{"compound": "Ga2GeSe", "space_group": "I-42d", "method": "r2SCAN+rVV10", "lattice thermal conductivity in its best direction at 300 K by the Boltzmann equation in r2SCAN [W/(m K)]": 10.77}
{"compound": "Y2CSe", "space_group": "R-3m", "system": "temperature: 600, bands: hse06, doping: 19", "method": "Boltzmann transport at a constant relaxation time (r2SCAN's bands fitted to HSE06's, with spin-orbit coupling)", "Seebeck coefficient with 10¹⁹ electrons per cm³ at 600 K from the bands alone [μV/K]": -317, "conductivity mass with 10¹⁹ electrons per cm³ at 600 K [mₑ]": 0.24, "complexity factor with 10¹⁹ electrons per cm³ at 600 K": 4.5, "peak power factor with electrons at 600 K for 10 fs [μW/(cm K²)]": 25.2, "peak power factor with electrons at 600 K for 10 fs along the best axis [μW/(cm K²)]": 27.5, "ratio of the best axis's peak power factor with electrons at 600 K to the worst axis's at that doping": 1.3}
{"compound": "Ga2TeSe2", "space_group": "I4_1md", "method": "HSE06", "calculated least direct gap [eV]": 2.68}
{"compound": "chalcopyrite MgSnP2", "system": "temperature: 900, bands: hse06, carriers: electrons, doping: 19", "method": "perturbation theory (r2SCAN)", "electronic permittivity, as AMSET was given it": 8.1}
{"compound": "Ba2LaAg5S6", "space_group": "C2/m", "method": "AMSET (on r2SCAN's bands)", "mobility of electrons in the photodiode [cm²/(V s)]": 17.3, "mobility of holes in the photodiode [cm²/(V s)]": 6.5}
{"compound": "ilmenite-type NaNbO3", "space_group": "R-3", "method": "full matrix elements in PBEsol, on HSE06's bands", "hole mobility from full matrix elements [cm²/(V s)]": 2}
{"compound": "SrGa2As2O7", "space_group": "Pnma", "method": "r2SCAN", "volume [Å³/atom]": 15.9}
{"compound": "GeSiSe3", "space_group": "C2/m", "method": "r2SCAN+rVV10", "bulk modulus [GPa]": 25}
{"compound": "cristobalite-type boron orthophosphate", "space_group": "I-4", "method": "r2SCAN", "highest vibration at Γ, without the longitudinal shift [cm⁻¹]": 1129, "strongest Raman line between 120 and 400 cm⁻¹ [cm⁻¹]": 239, "scattering efficiency of the strongest Raman line between 120 and 400 cm⁻¹ [10⁻⁹ per cm and steradian]": 10.1, "share of the strongest Raman line between 120 and 400 cm⁻¹ in the spectrum's area [%]": 10, "scattering efficiency of all the Raman lines between 120 and 400 cm⁻¹, longitudinal ones aside [10⁻⁹ per cm and steradian]": 10.1}
{"compound": "Ruddlesden–Popper Sr3V2O7", "space_group": "I4/mmm", "method": "r2SCAN+U", "calculated least direct gap [eV]": 0.64}
{"compound": "Mg2GaPN4", "space_group": "Pmn2_1", "method": "r2SCAN", "volume [Å³/atom]": 11.0}
{"compound": "Ba2ZnO3", "space_group": "C2/c", "method": "HSE06", "lattice thermal conductivity along a at 300 K by the Boltzmann equation in HSE06 [W/(m K)]": 1.62, "lattice thermal conductivity along b at 300 K by the Boltzmann equation in HSE06 [W/(m K)]": 1.56, "lattice thermal conductivity along c at 300 K by the Boltzmann equation in HSE06 [W/(m K)]": 1.78, "free path beyond which half of the heat is carried at 300 K by the Boltzmann equation in HSE06 [nm]": 24.3, "mean lattice thermal conductivity with one isotope of each element at 300 K by the Boltzmann equation in HSE06 [W/(m K)]": 1.66, "share of the heat-carrying phonons' scattering that is by four-phonon collisions at 300 K by the Boltzmann equation in HSE06 [%]": 9.8}
{"compound": "MgNi4O8", "space_group": "R-3m", "system": "gap: HSE06, wavelength: 589, thickness: 500", "method": "an independent-particle absorption spectrum (r2SCAN+U, shifted to HSE06's gap)", "calculated height of the onset of absorption above the band gap [eV]": 0.57, "refractive index at 589 nm": 2.85, "birefringence at 589 nm": 0.563}
{"compound": "Mo3Al2C", "space_group": "P4_132", "expt.": "bulk modulus = 208.3 GPa (293 K, synchrotron powder XRD in a diamond anvil cell)", "method": "PBEsol", "bulk modulus [GPa]": 235}
{"compound": "ZnGeAsP", "space_group": "Cc", "method": "G0W0 with spin-orbit coupling", "calculated band gap [eV]": 1.64}
{"compound": "Li4FeSbO6", "space_group": "C2", "method": "r2SCAN+U", "net moment [μB/atom]": 0.00}